DFT results

Task: estimate the SCAN result for fcc K.
Answer: DOS within ~0.2 eV of E_F 0.718 states/eV per atom and mean magnitude of the group velocity on the Fermi surface 8.553 10⁵ m/s

Q: What does rSCAN give for rhombohedral RuIr (space group R-3m, #166) (using the RuNi cell parameters)?
A: The DOS within ~0.2 eV of E_F is 0.728 states/eV per atom and the mean magnitude of the group velocity on the Fermi surface is 8.551 10⁵ m/s.

Task: estimate the LAK result for trigonal Zr2HfCN2 (space group P-3m1, #164).
Answer: DOS within ~0.2 eV of E_F 0.263 states/eV per atom

Task: estimate the vdW-DF-cx result for tetragonal Al2TaRu3 (space group P4/mmm, #123).
Answer: DOS within ~0.2 eV of E_F 0.354 states/eV per atom

Q: What does LDA give for cubic LaB6 (space group Pm-3m, #221)?
A: The DOS within ~0.2 eV of E_F is 0.132 states/eV per atom.

Q: What does LDA give for hexagonal VNb3N4 (space group P-6m2, #187)?
A: The DOS within ~0.2 eV of E_F is 0.153 states/eV per atom.

Q: What does optB88-vdW give for NiAs-type PtSn?
A: The DOS within ~0.2 eV of E_F is 0.410 states/eV per atom and the mean magnitude of the group velocity on the Fermi surface is 8.914 10⁵ m/s.

Q: What does PBE give for orthorhombic NbTaW2 (space group Cmm2, #35)?
A: The DOS within ~0.2 eV of E_F is 0.658 states/eV per atom and the mean magnitude of the group velocity on the Fermi surface is 5.910 10⁵ m/s.

Q: What does PBEsol give for rhombohedral BAlSb2 (space group R3m, #160)?
A: The DOS within ~0.2 eV of E_F is 0.079 states/eV per atom, the Voigt–Reuss–Hill shear modulus is 38.99 GPa, the Hill-averaged Young's modulus is 97.96 GPa, the elastic constant C11 is 112.8 GPa, the elastic constant C12 is 34.80 GPa and the elastic constant C13 is 38.39 GPa.

Q: What does LDA give for RuO2 (space group P42/mnm) (+3% biaxial strain in the (001) plane, other dimensions held)?
A: The DOS within ~0.2 eV of E_F is 0.661 states/eV per atom, the elastic strain energy is 31.60 meV atom⁻¹ and the half-trace of the in-plane stress tensor (compression negative) is 16.26 GPa.

Task: estimate the LDA result for cubic Li2AuGa (space group F-43m, #216).
Answer: DOS within ~0.2 eV of E_F 0.287 states/eV per atom and mean magnitude of the group velocity on the Fermi surface 10.57 10⁵ m/s

Q: What does r2SCAN give for hexagonal HfZrN2 (space group P-6m2, #187)?
A: The DOS within ~0.2 eV of E_F is 0.256 states/eV per atom, the directionally averaged bare plasma frequency is 4.890 eV, the Drude plasma frequency for light polarized in the basal plane is 3.399 eV, the intraband plasma frequency ω_p (E ∥ c) is 6.974 eV, the directionally averaged resistivity–mean free path product is 14.06 10⁻¹⁶ Ω m² and the basal-plane resistivity scaling figure of merit (ρ_0λ) is 29.41 10⁻¹⁶ Ω m².

Task: estimate the LDA result for rock-salt InTe.
Answer: DOS within ~0.2 eV of E_F 0.424 states/eV per atom and mean magnitude of the group velocity on the Fermi surface 10.88 10⁵ m/s

Q: What does PBEsol give for rock-salt HfN (ε_[001] = +2%, uniaxial)?
A: The DOS within ~0.2 eV of E_F is 0.307 states/eV per atom, the mean magnitude of the group velocity on the Fermi surface is 10.72 10⁵ m/s, the directionally averaged bare plasma frequency is 9.218 eV, the Drude plasma frequency for light polarized in the basal plane is 9.305 eV, the intraband plasma frequency ω_p (E ∥ c) is 9.042 eV and the directionally averaged resistivity–mean free path product is 6.555 10⁻¹⁶ Ω m².
When HfN (Fm-3m) is measured, the plasma energy is 8.01 eV (film, 295 K, Drude-Lorentz fit to published optical spectra), the plasma energy is 8.09 eV (film, 295 K, Drude-Lorentz fit to published optical spectra) and the plasma energy is 7.3 eV (film, 295 K, Drude-Lorentz fit to published optical spectra).

Q: What does PBE give for AlB2-type MoB2?
A: The DOS within ~0.2 eV of E_F is 0.504 states/eV per atom and the mean magnitude of the group velocity on the Fermi surface is 6.305 10⁵ m/s.

Q: What does AM05 give for anti-CdI2-type Ag2F?
A: The DOS within ~0.2 eV of E_F is 0.123 states/eV per atom.